Computed values

According to rev-vdW-DF2, tetragonal PdZr (space group P4/nmm) has a ΔH_f of -0.62 eV atom⁻¹. When PdZr (Cm) is measured, the formation enthalpy is -122.6 kJ/mol (high-temperature mixing calorimetry at 1400 K). At the PBEsol level, Pb2HgS2Te (space group I-4m2) shows a ΔH_f of -0.16 eV atom⁻¹. According to HSE06, trigonal Mo3Ti3C4 (space group P3m1) has a ΔH_f of -0.31 eV atom⁻¹. At the PET-MAD-S 1.6 (machine-learned potential) level, HgZn6S7 (space group R3m) shows a ΔH_f of -0.89 eV atom⁻¹.